With SevenNet-l3i5 (machine-learned potential), we obtain for AlGa4As4Sb (Cm, monoclinic) a formation enthalpy of -0.3 eV atom⁻¹. Calculations on CuPt-ordered In2PAs with DFT-PBEsol yield a formation enthalpy of -0.2 eV atom⁻¹. With DFT (LDA), we obtain for Al3InPAs3 (Pm, monoclinic) a theoretical width of the largest electronic gap close to EF of 1.112 eV and a theoretical energy of the lowest unoccupied state relative to the highest occupied state of 1.112 eV. Calculations on Bi2SSeTe (R3m, rhombohedral) with PBE+D3(BJ) yield a cell volume per atom of 29 Å^3/atom. With revTPSS, we obtain for a sheet of Pb2SeS (remark: doubtful: the cell and its end members may not have kept one structure) a mixing energy relative to isostructural PbSe and PbS sheets of 9.987 meV per atom. With PBEsol+D3, we obtain for the (11-20) surface of Mg3P2 (P-3m1) (10.3 Å film) (remark: doubtful: it includes the strain energy of another functional's geometry) a specific surface energy of 1.2 J/m^2. Calculations on the (111) surface plane of cuprite (Cu2O) (12.5 Å thick film) with r2SCAN+rVV10 yield an E_vac − E_CBM of 4.3 eV. When Cu2O (cuprite, Pn-3m) is measured, the electron affinity is 3.1 eV (300 K, approximate). Calculations on the Pt2GeSi(100) surface (Pmma, orthorhombic) (9.8 Å thick film) with DFT-PBEsol yield an average distance from each atom to its closest neighbor of 2.448 Å, an extent of the slab's atomic coordinates along the surface normal of 7.657 Å and a min. internuclear distance of 2.404 Å. With DFT-PBE, we obtain for the (001) surface of Cd2P3Cl (C2/c) (3.8 Å film) a specific surface energy of 0.3 J/m^2. With MACE-MPA-0 (machine-learned potential), we obtain for a neutral vacancy on the Si sublattice (V_Si) in ZrSiS (Cmme, orthorhombic) (+1.6% biaxial (110) strain, 24-atom supercell, elemental reference states) a defect formation energy of 1.9 eV. With PBE+D3(BJ), we obtain for a neutral O vacancy (next to 1 Al, 2 Ga and 1 Mg) in MgGaAlO4 (Imma) (28-atom cell) a theoretical width of the largest electronic gap close to EF of 2.072 eV and a theoretical energy of the lowest unoccupied state relative to the highest occupied state of 2.072 eV. With DFT (LDA), we obtain for the ZnMgTe2(11-20) surface (P3m1, trigonal) (8.8 Å thick film) a valence band maximum below the vacuum level of 5.8 eV. Calculations on the alpha-InCuSe2(110) surface (6.1 Å thick film) with revPBE+D3 yield a valence band maximum below the vacuum level of 5.0 eV. Measurements on InCuSe2 (I-42d) find an ionisation energy of 5.65 eV (single crystal, (011) face, photoelectron spectroscopy). With DFT-PBEsol, we obtain for a neutral P vacancy (next to 3 Ca and 6 Li) in LiCaP (P31m) (27-atom cell) a cell spin magnetic moment of 0.926 Bohr magnetons and a max. atomic spin moment ms of 0.034 Bohr magnetons. With DFT (LDA), we obtain for the (110) surface of CoAgAl2 (P4/mmm) (8.2 Å film) a magnetic moment per atom of 0.0 Bohr magnetons per atom. Calculations on EuSe (Fm-3m) with DFT-PBEsol yield a theoretical energy band gap of 0.0 eV. Experimentally, EuSe (Fm-3m) has a band gap of 1.8 eV (NaCl structure, 4f7 to 4f6(5d6s) gap). Calculations on Ti2GeO6 (C2, monoclinic) with SCAN (remark: doubtful: it includes the strain energy of another functional's geometry) yield a formation enthalpy of -2.7 eV atom⁻¹. With DFT-PBEsol, we obtain for Ti3ScN4 (Cmmm, orthorhombic) an electronic density of states near the Fermi level (within about 0.4 eV) of 0.368 states/eV per atom. Calculations on S substituting for Cl in orthorhombic CaCl2 (Pnnm) (12.5% S) with HSE06@PBE yield a theoretical width of the largest electronic gap close to EF of 3.616 eV, a theoretical energy of the lowest unoccupied state relative to the highest occupied state of 2.177 eV, a cell spin magnetic moment of 1 Bohr magnetons and a max. atomic spin moment ms of 0.439 Bohr magnetons. As measured, undoped CaCl2 (Pnnm) has a band gap of 10.5 eV (single crystal, XPS and quantum yield). Calculations on the NbTiO4(100) surface (I-4m2, tetragonal) (7.8 Å thick film) with DFT (LDA) yield an electronic density of states near the Fermi level (within about 0.2 eV) of 0.182 states/eV per atom. With SevenNet-l3i5 (machine-learned potential), we obtain for Al3Ga3PN5 (P1) a formation enthalpy of -0.7 eV atom⁻¹. Calculations on the YB12(001) surface (Fm-3m, cubic) (7.5 Å thick film) with DFT-PBE yield a specific surface energy of 3.7 J/m^2. Calculations on Bi3SbS6 (Cm) with r2SCAN+D3(BJ) yield a formation enthalpy of -0.4 eV atom⁻¹. Calculations on a neutral Se antisite on the Te site (Se_Te) (site 1 of 3) in Sb4SeTe5 (P-1, triclinic) (30-atom host supercell, chemical potentials taken from the elemental phases) with MACE-MPA-0+D3(BJ) (machine-learned potential) yield a defect formation energy of -0.1 eV. Calculations on a neutral interstitial Li atom (Li_i) in NbHfS4 (P-3m1, trigonal) (24-atom host supercell, chemical potentials taken from the elemental phases) with SevenNet-l3i5 (machine-learned potential) (remark: doubtful: it includes the strain energy of another functional's geometry) yield a defect formation energy of -1.9 eV. With DFT-PBEsol, we obtain for delta-WN (P-6m2, hexagonal) a unit cell dimension a of 2.840 Å, a c-axis length of 2.884 Å, a density of 16.30 g/cc, an average distance from each atom to its closest neighbor of 2.184 Å and a min. internuclear distance of 2.184 Å. Measurements on it find a = 2.893, c = 2.826 Å (hexagonal, WC type (Bh), possibly oxygen-containing) and a density of 15940 kg/m³ (hexagonal). Calculations on Sr2Ca2SnGe (Pmn21) with RPBE+D3 (remark: doubtful: it includes the strain energy of another functional's geometry) yield a ΔH_mix relative to SrCaSn (Pnma) and SrCaGe (Pnma) of 8.109 meV per atom. With DFT-r2SCAN, we obtain for a neutral vacancy on the Bi sublattice (V_Bi) (site 1 of 2) in Bi4CdCaO12 (Pm, monoclinic) (supercell of 36 atoms) a cell spin magnetic moment of 5 Bohr magnetons and a max. atomic spin moment ms of 0.724 Bohr magnetons. Calculations on Pd3AgCo4 (R-3m, rhombohedral) with WC yield a magnetic moment per atom of 1.0 Bohr magnetons per atom. With DFT-PBE, we obtain for the Cu6Ni(100) surface (C2/m, monoclinic) (12.6 Å thick film) (remark: doubtful: the k-mesh, or the interpolation on it, may be too coarse) an electronic density of states near the Fermi level (within about 0.2 eV) of 0.455 states/eV per atom. Calculations on the (001) surface of diamond cubic Si (Fd-3m) (5.5 Å film, hydrogen-capped) with vdW-DF-cx yield a valence band maximum below the vacuum level of 5.4 eV. Calculations on a neutral Ag-on-Zn antisite in ZnAg3 (P63/mmc) (24-atom cell, Ag-rich) with MACE-MPA-0 (machine-learned potential) yield a defect formation energy of 0.0 eV.